Formula & Space group & Case & Method & Remark & Result & observed \\
\hline
trigonal GeSiCSn & P3m1 & +3.6% uniaxial strain along [0001], other dimensions held & DFT-LDA & - & N(E) within ~0.2 eV of E_F 0.109 states/eV per atom & - \\
trigonal Ni3AgInBi & P3m1 & - & GGA-PBEsol & - & atomic volume 15.3 Å^3/atom & - \\
tetragonal Ni5Pd3 & I4/mmm & +1% biaxial strain in the (001) plane, other dimensions held & GGA-PBE & - & mean nearest-neighbour distance 2.620 angstrom; shortest Pd–neighbor distance in the first coordination shell 2.620 angstrom; largest Pd–ligand distance in the first coordination shell 2.676 angstrom & - \\
tetragonal ordered CsCl0.5Br0.5 & P4mm & - & GGA-PBE & doubtful & hole effective mass m_h* harmonically averaged over directions 1.935 mₑ & - \\
orthorhombic Eu5Al2Sb6 & Pbam & - & PBE+U & - & lattice constant a 12.63 angstrom; lattice constant b 14.56 angstrom; c lattice constant 4.581 angstrom & - \\
Bi2SeTe2 & - & atomically thin sheet, +2% uniaxial strain in its plane, at right angles to a shortest lattice vector, other dimensions held & r²SCAN & - & hole effective mass m_h* harmonically averaged over directions 0.566 mₑ & - \\
hafnium disulfide & - & atomically thin sheet & revPBE & - & electron effective mass m* 0.41 mₑ & - \\
Sr2YInSe5 & Cmc21 & on the lattice of Ba2YInSe5 & r²SCAN & - & hole effective mass m_h* harmonically averaged over directions 0.667 mₑ & - \\
rhombohedral Hf5CN4 & R-3m & - & GGA-PBEsol & - & lattice constant a 3.197 angstrom; c lattice constant 39.01 angstrom; D_calc 13.86 g/cm^3; mean nearest-neighbour distance 2.248 angstrom; shortest C–neighbor distance in the first coordination shell 2.255 angstrom; largest C–ligand distance in the first coordination shell 2.255 angstrom & - \\
CsCl-type CoFe & - & - & GGA-PBEsol & - & bulk elastic modulus 220 GPa & bulk modulus = 188 GPa (300 K) \\
monoclinic hafnium oxide & P2_1/c & - & r²SCAN+rVV10 & doubtful: it includes the strain energy of another functional's geometry & ΔE vs. fluorite phase -73.57 meV atom⁻¹ & - \\
GeSnO4 & F-43m & - & PBE0 & - & calculated smallest valence-to-conduction band gap at the same k-point 4.641 eV & - \\
hexagonal lanthanum oxide & - & +1.5% uniaxial strain along [1-100], other dimensions held & GGA-PBEsol & - & strain energy E_s 2.131 meV atom⁻¹; σ (uniaxial, tension positive) 3.122 GPa & - \\
orthorhombic CuInSn2O6 & Pmm2 & - & MACE-MPA-0 (machine-learned potential) & without LO-TO splitting & highest Γ-point phonon frequency 606 cm^-1 & - \\
rhombohedral Na2TaNbO6 & R3 & +1.5% uniaxial strain along [0001] & GGA-PBE & doubtful & shortest Na–neighbor distance in the first coordination shell 2.457 angstrom & - \\
Mg3SeTe2 & P3m1 & - & MS2 & - & atomic volume 31.1 Å^3/atom & - \\